Simulation summary

When an indium substitutional on tin (InSn) in ζ′-Au5Sn (1 out of 4) is calculated with PET-OMat-S (machine-learned potential), the energy of substitution is -0.2 eV.
We ran MACE-MPA-0 (machine-learned potential) on the (100) face of CoNiGeSi (P2_1) (4.6-Å-thick slab) and found that its surface energy γ is 1.0 J m-2.
Experimentally, InSe (phase not stated) has a formation enthalpy of -118 kJ/mol, or -0.6115 eV/atom (298.15 K). When InSe (Pnnm) is calculated with PBEsol, the E_f is -0.5 eV per atom.
We ran rev-vdW-DF2 on a neutral missing selenium atom (VSe) (site 6 of 7) in ordered WSe1.75Te0.25 (P3m1) (vs. pure elements, 36 atoms/cell) and found that its formation energy is 3.2 eV.
Experimentally, SnF4 (I4/mmm) has a formation enthalpy of -1171 kJ/mol. When SnF4 (I4/mmm) is calculated with r²SCAN+D3(BJ), the E_f is -2.6 eV per atom.
When the (110) face of MnFe (P4/mmm) (5.1-Å-thick slab) is calculated with PBEsol (remark: doubtful), the DOS near EF (about ±0.2 eV) is 2.356 states/eV per atom.
When a sheet of HfZrSnSe6 is calculated with PBEsol, the electron affinity is 5.3 eV.
We ran PBEsol on neutral niobium on the titanium site (NbTi) in TiTaNbC3 (Imm2) (supercell size: 30 atoms) and found that its DOS near EF (about ±0.4 eV) is 0.314 states/eV per atom.